Simulation summary

Task: estimate the DFT-LDA result for a Ga(In) center in chalcopyrite copper indium diselenide (site fraction 1/8) (remark: doubtful: it includes the strain energy of another functional's geometry).
Answer: substitution energy -0.1 eV

Q: What does DFT-LDA give for a Hg(Ga) center (4-fold site) in Ga3K2 (space group I4/mmm) (8.33% Hg doping)?
A: The calculated HOMO-LUMO gap is 0.000 eV.

Task: estimate the rev-vdW-DF2 result for a 2D sheet of O1-nickel dioxide (2L).
Answer: mean nearest-neighbour distance 1.876 Å, geometric thickness (center to center of the outermost atoms) 6.245 Å and average interlayer distance d 4.355 Å

Task: estimate the GGA-PBE result for a (11-20)-oriented AgCo surface (space group R-3m) (5.4 Å slab).
Answer: workfunction 4.2 eV

Task: estimate the PET-OMAD-S (machine-learned potential) result for a Zn(Si) center (next to 6 Ni and 3 Pd) in NiPdSi (space group P31m) (site fraction 1/9).
Answer: substitution energy 1.7 eV

Q: What does PET-OMat-S (machine-learned potential) give for HfGeSn4N8 (space group Pm)?
A: The average volume per atom is 16 Å³ per atom.

Task: estimate the GGA-PBEsol result for In substituting for Al in Ga3AlO6 (space group R3) (1 in 4).
Answer: lattice parameter a 4.998 Å, lattice parameter c 13.46 Å, average distance from the dopant site to its 6 nearest neighbors 2.127 Å and atomic volume change ΔΩ/Ω_0 2.933 %

When AgK2P (Cmcm) is measured, a = 9.813, b = 7.694, c = 5.964 Å (diffraction, on the paper's own axes).
Q: What does GGA-PBEsol give for AgK2P (space group Cmcm)?
A: The mass per unit volume is 3.289 g/cm³, the mean nearest-neighbour distance is 2.873 Å, the lattice parameter a is 9.771 Å, the unit cell dimension b is 7.620 Å, the lattice parameter c is 5.887 Å and the mean nearest-neighbour (NN) distance of silver for a coordination number of 2 is 2.422 Å.

Q: What does PET-OMAD-S (machine-learned potential) give for a neutral Au(Hf) center (next to 2 Ag, 9 Al, 1 Au and 4 Hf) in Al6AgAuHf4 (space group C2/m) (36-atom supercell, elemental reference states)?
A: The formation energy is 0.8 eV.

Task: estimate the GGA-PBEsol result for Al2InN3 (space group Cmc2_1).
Answer: average volume per atom 12 Å³ per atom

Task: estimate the GGA-PBEsol result for PbCaBa2O (space group P4/mmm) (remark: doubtful: it includes the strain energy of another functional's geometry).
Answer: mixing enthalpy with respect to Pm-3m Ba3PbO and Pm-3m Ca3PbO 64.30 meV per atom

Task: estimate the revPBE result for a (110)-oriented Cu2Co surface (space group I4/mmm) (5.2 Å slab) (remark: doubtful: it includes the strain energy of another functional's geometry).
Answer: E_surf 1.9 J/m^2

Q: What does GGA-PBEsol give for the (110) surface of TiVN2 (space group P4/mmm) (8.3 Å film)?
A: The workfunction is 3.3 eV.

Task: estimate the GGA-PBE result for the (001) surface of orthorhombic NiGe (space group Pnma) (11.7 Å film).
Answer: E_surf 1.4 J/m^2

Task: estimate the DFT-LDA result for a Sb(Ge) center in a sheet of GeTiO3 (16.7% Sb doping).
Answer: net spin magnetisation per cell 1 μ_B and maximum atom-resolved spin moment 0.149 μ_B

Task: estimate the PBE0 result for Al6P5As (space group P3m1).
Answer: calculated max. energy gap near E_F 2.668 eV and calculated HOMO-LUMO gap 2.668 eV

Task: estimate the GGA-PBEsol result for a (001)-oriented nickel hydride surface (space group Fm-3m) (11.2 Å slab).
Answer: calculated E_gap 0.0 eV

Task: estimate the GGA-PBE result for NbZrHfN3 (space group P2_1/m).
Answer: lattice parameter a 5.587 Å, unit cell dimension b 3.183 Å, lattice parameter c 7.801 Å, mass per unit volume 9.688 g/cm³, mean nearest-neighbour distance 2.221 Å and conventional-cell β 90.26 degrees

Task: estimate the SevenNet-0 (machine-learned potential) result for a neutral V(Zn) center (site 3 of 3) in ordered Cd0.5Zn0.5O (space group Cm) (36-atom supercell, elemental reference states).
Answer: formation energy 4.7 eV

Measurements on ZrAl3 (phase not stated) find a work function of 3.31 eV (1400 K, approximate).
Task: estimate the DFT-LDA result for a (100)-oriented D023 zirconium trialuminide surface (6.0 Å slab).
Answer: workfunction 4.5 eV

Q: What does PBE+D3 give for a sheet of In2SeS (space group Pm) (1 layer) (remark: doubtful: it includes the strain energy of another functional's geometry)?
A: The E_form is -0.5 eV atom⁻¹.

As measured, ZnS (16-layer polytype, P63mc) has a volume of 19.78 Å³/atom (diffraction).
Task: estimate the GGA-PBE result for 6H-zinc sulfide.
Answer: average volume per atom 20 Å³ per atom

Experiment gives Cs2Se3 (Cmc21) a volume of 37.86 Å³/atom (diffraction).
Q: What does GGA-PBE give for Cs2Se3 (space group Cmc21)?
A: The average volume per atom is 40 Å³ per atom.

Task: estimate the MACE-MPA-0+D3(BJ) (machine-learned potential) result for a neutral V(Se) center in thorium oxyselenide (space group P4/nmm) (24-atom supercell, elemental reference states).
Answer: formation energy 3.9 eV